Formula; Symmetry; Case; Functional; Remark; Mean atomic volume [Å³ per atom]; expt.
Al1 Tl3; No. 187; -; PBE; -; 28.0; -
Ba1 O2 Sr1; No. 166; at 4 GPa; r2SCAN; -; 18.3; -
SnPbZrTiO6; Imm2; -; PET-OMAD-S (machine-learned potential); -; 13.3; -
Ge2 Lu2 O5; No. 164; at 4.5 GPa; PET-MAD-S 1.6 (machine-learned potential); -; 13.2; -
Sc4 Se3 Te3; No. 6; -; PET-OMAD-S (machine-learned potential); -; 23.1; -
cubic hafnia; No. 225; -; PBEsol; -; 10.7; volume = 11.15 Å³/atom (diffraction)
Cd1 O2 Zn1; No. 160; -0.5% biaxial strain in the (11-20) plane; SevenNet-l3i5+D3(BJ) (machine-learned potential); -; 14.3; -
Mg1 O6 Zn5; No. 156; +1% uniaxial strain along [1-100]; rigid-ion Morse (force field); -; 11.7; -
Al9 Sr5; No. 166; -2% biaxial strain in the (0001) plane; PBE; -; 24.6; unstrained Al9 Sr5 (R-3m): volume = 25.47 Å³/atom (diffraction)
Ag3 F8 Li2 Mn1; No. 1; -; PBE+U; -; 13.9; -
Ag2 Ca1 O7 V2; No. 139; -; PBE+U; -; 12.5; -
Mg3 O4 Zn1; No. 65; -; PBE; -; 9.9; -
Ca1 Co2 Se4; No. 227; -; r2SCAN; -; 21.5; -
Nb1 O4 Zr1; No. 115; -; optB88-vdW; doubtful: the cell isn't fully relaxed; 11.1; -
Ag1 Ni1; No. 166; -; PBE; -; 14.3; -
C1 Hf3 N2; No. 12; -; PBE; -; 12.0; -
Pb5 S1 Te4; No. 139; -; PBE; -; 33.8; -
Al1 Ga3 P4; No. 8; -1% biaxial strain in the (010) plane; r2SCAN; -; 20.0; -
LuYOsZn; F-43m; -; r2SCAN; -; 20.0; -
Hf1 N4 Ti3; No. 65; -; vdW-DF-C09; -; 10.0; -
Mg5 O6 Zn1; No. 10; -; PBE; -; 9.7; -
Br2 Cu1 F1 Nb1; No. 10; -; PBEsol; -; 19.7; -
K3 Na1 O2; No. 224; at 4 GPa; r2SCAN; -; 18.2; -
O3 Ru1 Ti1; No. 148; -; PBE; -; 10.5; -